Crystal	Space group	Functional	Remark	Pugh's ductility index (B/G)	Speed of longitudinal sound waves [km s⁻¹]	Shear wave velocity [km s⁻¹]	Average elastic wave velocity v_m [km s⁻¹]	Θ_D [K]	Minimum lattice contribution to the thermal conductivity [W m⁻¹ K⁻¹]	observed
tetragonal Ag₃FeTi₈	P4/mmm	r²SCAN	metallic, and in good metals electrons carry most of the heat	2.08	5.72	3.09	3.45	405	1.0	-
LuAlO3	P63/mmc	r²SCAN	-	2.02	6.72	3.67	4.09	543	1.6	-
orthorhombic In₄Se₃	Pnnm	r2SCAN+rVV10	-	1.85	3.13	1.75	1.95	192	0.40	longitudinal speed of sound 3.15 km/s (polycrystal, ultrasonic measurement), transverse speed of sound 1.81 km/s (polycrystal, ultrasonic measurement), mean speed of sound 2.01 km/s (ultrasonic pulse-echo), Debye temperature 198 K (from elastic constants, ultrasonic pulse-echo)
orthorhombic IrZr₄C₂	Cmcm	r²SCAN	metallic, and in good metals electrons carry most of the heat	1.80	6.14	3.47	3.86	453	1.1	-
orthorhombic Al₆IrCo₅	Cmmm	r²SCAN	metallic, and in good metals electrons carry most of the heat	1.40	6.83	4.13	4.56	597	1.6	-
tetragonal Sn₂RbBr₅	I4/mcm	r2SCAN+rVV10	-	1.53	2.51	1.48	1.64	154	0.30	-
tetragonal CH₃O₇PrS	P4₃	r2SCAN+rVV10	-	1.87	4.69	2.62	2.92	395	1.1	-
rhombohedral RhSrBa₃O₆	R-3c	r²SCAN	-	2.19	4.96	2.64	2.95	344	0.87	-
NiRh2InB	P4/mmm	r²SCAN	metallic, and in good metals electrons carry most of the heat	2.30	5.72	3.00	3.36	424	1.2	-
orthorhombic Au₃Pd₂La	Imm2	r²SCAN	metallic, and in good metals electrons carry most of the heat	3.01	3.71	1.78	2.00	222	0.56	-
triclinic AgSeO₄	P-1	r²SCAN	-	2.13	3.16	1.70	1.89	227	0.59	-
Sn2SF2	C2/m	r2SCAN+rVV10	-	1.56	2.92	1.72	1.90	208	0.48	-
tetragonal AlIn₂Mg₉	P4/mmm	r²SCAN	metallic, and in good metals electrons carry most of the heat	1.89	5.08	2.83	3.15	336	0.77	-
tetragonal SnZn₂Rh₄Zr	P4/mmm	r²SCAN	metallic, and in good metals electrons carry most of the heat	2.89	5.20	2.53	2.84	342	0.93	-
trigonal Mg₄Ca₂Sr₃	P-3m1	r²SCAN	metallic, and in good metals electrons carry most of the heat	2.18	3.84	2.05	2.29	206	0.40	-
orthorhombic Ca₂SiS₄	Pnma	r²SCAN	-	2.20	5.70	3.04	3.39	347	0.77	-